When unstrained ZnSe (F-43m) is measured, the volume is 22.76 Å³/atom (diffraction). When zinc blende ZnSe (+3% (111) biaxial strain) is calculated with PET-OMat-S (machine-learned potential), the V/N is 24.7 A^3/atom.

When trigonal ZrTi2N3 (space group P-3m1) is calculated with PBE, the V/N is 10.4 A^3/atom.

When tetragonal Pb4CCl4 (space group I4/mmm) is calculated with PBEsol, the V/N is 24.3 A^3/atom.

When cubic Y3ScCu4 (space group Im-3m) (+1.5% (001) biaxial strain) is calculated with LDA, the V/N is 18.6 A^3/atom.

When rhombohedral GaAlO3 (space group R32) (external pressure of 7.5 GPa) is calculated with PBE, the V/N is 9.1 A^3/atom.

When tetragonal GaAlP2 (space group P-4m2) (-0.5% (001) biaxial strain) is calculated with GFN1-xTB (tight binding), the V/N is 21.8 A^3/atom.

We ran MACE-MPA-0 (machine-learned potential) on PbBaZr2O6 (space group P4/mmm) and found that its V/N is 15.2 A^3/atom.

We ran rev-vdW-DF2 on monoclinic Ge4S2SeTe (space group Pm) and found that its V/N is 23.7 A^3/atom.

We ran LDA on monoclinic Ta2Nb2AsBi3 (space group C2) (+1% (001) biaxial strain) and found that its V/N is 21.0 A^3/atom.

When orthorhombic CuSeS (space group Pca2_1) (+2% (001) biaxial strain) is calculated with WC, the V/N is 17.5 A^3/atom.

When orthorhombic TiWO5 (space group Pmm2) (+0.8% strain applied along the [010] axis) is calculated with r2SCAN, the V/N is 13.2 A^3/atom.

We ran r2SCAN on SbBP2 (space group P3m1) and found that its V/N is 20.3 A^3/atom.